Simulation summary

Pb5SnSe3Te3 in P3m1 / TASK / calculated E_g 1.21 eV
Fe2Pt3Co in C2/m / PBEsol / lowest q = 0 optical phonon frequency ν_opt (minus sign if imaginary) 90.84 cm-1
TaRhCo in P6_3/mmc / MACE-MPA-0 (machine-learned potential) / Hill shear modulus 111.2 GPa / aggregate Young's modulus Y (VRH) 294.7 GPa / elastic constant C11 452.3 GPa / elastic constant C12 233.1 GPa / elastic constant C13 162.1 GPa / elastic constant C33 503.2 GPa
KFeF6 in R-3m / PBEsol (remark: doubtful) / electron band mass 5.46 mₑ
Sb3Al2P3As2 in Imm2 / BLYP / DOS near E_F (about ±0.2 eV) 0.299 states/eV per atom
BaCdOSe in P6_3mc / PBEsol / ε_s 11.9
TaNb2N3 in P31m / HSE06 / DOS near E_F (about ±0.4 eV) 0.210 states/eV per atom
Sn3As2SeS5 in P1 / PBEsol / unit-cell edge length a 6.541 angstrom / b-axis lattice constant 6.802 angstrom / cell length c 7.031 angstrom / ρ 4.510 g/cm^3 / mean NN distance 2.456 angstrom / shortest As–neighbor distance in the first coordination shell 2.275 angstrom
Ta3NbCo4Ge4 in P-43m, +1% uniaxial strain along [110], other dimensions held / HSE06 / mean NN distance 2.445 angstrom / shortest Ta–neighbor distance in the first coordination shell 2.445 angstrom / longest center-to-vertex distance in the Ta coordination polyhedron 2.459 angstrom
Cs3Ag2Cl2Br3 in I4/mmm / r²SCAN+D4 / average high-frequency dielectric constant 2.911 / directionally averaged long-wavelength refractive index 1.706 / birefringence Δn (n_e − n_o) -0.032
Cs4Mg2Zn2As3P in Fmm2 / HSE06 / calculated E_g (direct) 1.246 eV / direction-averaged hole mass m_h (harmonic mean) 0.564 mₑ
Zr2Pt2S2Te5Se in Cm / LDA / DOS near E_F (about ±0.4 eV) 0.281 states/eV per atom
Ti3NbAl2N2 in P3m1 / r²SCAN+SOC / E_f -1.19 eV/atom
CsSnTeS2 in P1 / PBEsol (remark: doubtful) / average high-frequency dielectric constant 6.087 / directionally averaged long-wavelength refractive index 2.467
KYS2 in P-3m1 / LDA / mean atomic volume 24.4 A^3/atom; vs experiment: KYS2 (R-3m): volume 25.54 Å³/atom (293 K, diffraction)
NbRhSb in F-43m / PET-OMAD-S (machine-learned potential) / longitudinal wave speed c_L in a polycrystal 4.643 km s⁻¹ / isotropic aggregate V_S 2.249 km s⁻¹ / Debye temperature Θ_D from the average sound velocity 281.1 K
K3Na6AsP2 in Immm / LDA / electron band mass 0.11 mₑ
Mn3FeNi2Ge2 in Fmmm / PBEsol / mean atomic volume 11.6 A^3/atom
PbSnO3 in Cmcm / N12 / E_f -1.42 eV/atom
Pd3Cd in Pm-3m / HSE06 / mean atomic volume 16.0 A^3/atom
Cu3Ag in Cmmm / HSE06 / DOS near E_F (about ±0.2 eV) 0.233 states/eV per atom / mean magnitude of the group velocity on the Fermi surface 12.10 10⁵ m/s
Ni2Co3 in R-3m / TM (remark: doubtful: it includes the strain energy of another functional's geometry) / E_f 0.00 eV/atom
Ta4CO3 in Pm-3m / TPSS / DOS near E_F (about ±0.4 eV) 0.557 states/eV per atom
Li3GdAs2 in P-3m1 / WC / maximum spin magnetic moment on a single atom 7.116 Bohr magnetons